Simulation summary

formula & symmetry & case & method & remark & result & observed \\
\hline
ordered Ba$_{0.5}$Sr$_{0.5}$F$_{2}$ & P4/mmm & superlattice with 1/1 periodicity & HSE06 & - & calculated electronic band gap 8.37 eV & - \\
WSSe & - & 2D form, bilayer, parallel stacking, S above a hollow site & PBE+D3(BJ) & doubtful & electron affinity χ 3.28 eV & - \\
ordered W$_{0.5}$Mo$_{0.5}$SeS & P-6m2 & superlattice with 2/2 periodicity & PBE0@PBE & - & calculated electronic band gap 1.81 eV & W0.5Mo0.5SeS (alloy, P63/mmc): optical gap 1.74 eV (nanostructure, UV-Vis absorbance) \\
CsAlF4 & I-4m2 & - & r2SCAN & - & conduction-band effective mass 0.54 m₀ & - \\
zirconium tetrabromide (ZrBr$_{4}$) & P2/c & - & LDA & - & V/N 29.9 Å^3/atom & - \\
ordered W$_{0.5}$Mo$_{0.5}$STe & P3m1 & - & LDA & - & hole effective mass (harmonic mean over directions) 0.888 m₀ & - \\
cadmium iodide (CdI$_{2}$) & - & 2D form, bilayer, one layer rotated by 180°, I over deeper-lying I & HSE06 & - & electron affinity χ 3.84 eV & - \\
copper (Cu) & Fm-3m & - & PET-OMat-S (machine-learned potential) & - & V/N 11.8 Å^3/atom & volume 11.58 Å³/atom (diffraction) \\